Simulation summary

Formula	Symmetry	System	measured	Method	Remark	Result
orthorhombic Sc₂AlP₃	C222, orthorhombic	-	-	hybrid DFT (HSE06)	-	ρ 2.405 g/cm³; nearest-neighbor distance averaged over all atoms 2.449 Å; lattice parameter along the a axis 5.756 Å; b 17.17 Å; cell parameter along the c axis 5.863 Å; mean Sc–neighbor distance (4 nearest neighbors) 2.561 Å
tetragonal Mg₂LaZn₄(100) surface	I4/mmm, tetragonal	6.9 Å film	-	HISS+SOC	doubtful	DOS within ~0.2 eV of E_F 0.668 states/eV per atom
Ag2SbAsSe2	Pmn21	-	-	DFT (r2SCAN)	doubtful	refractive index at 589 nm 3.516
monoclinic In₂GaAl₃N₆	Pm, monoclinic	neutral nitrogen self-interstitial, 24-atom cell, from the pure elements	-	DFT (PBEsol)	-	formation energy 3.5 eV
Chevrel-phase Mo₃S₄	-	-	a = 9.2, c = 10.88 Å (diffraction)	DFT (r2SCAN)	-	lattice parameter along the a axis 9.238 Å; cell parameter along the c axis 10.98 Å
tetragonal Mn₂CoNi₉	P4/mmm, tetragonal	substitutional molybdenum impurity at the manganese site, 1 in 8	-	DFT (r2SCAN)	-	lattice parameter along the a axis 3.529 Å; cell parameter along the c axis 10.65 Å; mean distance between the dopant and its 12 nearest neighbours 2.518 Å; change in cell volume per atom 0.618 %
monoclinic ordered HfPtS₁.₅Se₂.₅	Cm, monoclinic	atomically thin sheet, 1 layer	-	HSE06+D3	doubtful	conduction band minimum below the vacuum level 4.7 eV
rhombohedral Hf₂Zr₅C₇	R-3m, rhombohedral	neutral vacant zirconium site (site 3 of 3), 42-atom cell	-	DFT (PBEsol)	-	DOS within ~0.4 eV of E_F 0.279 states/eV per atom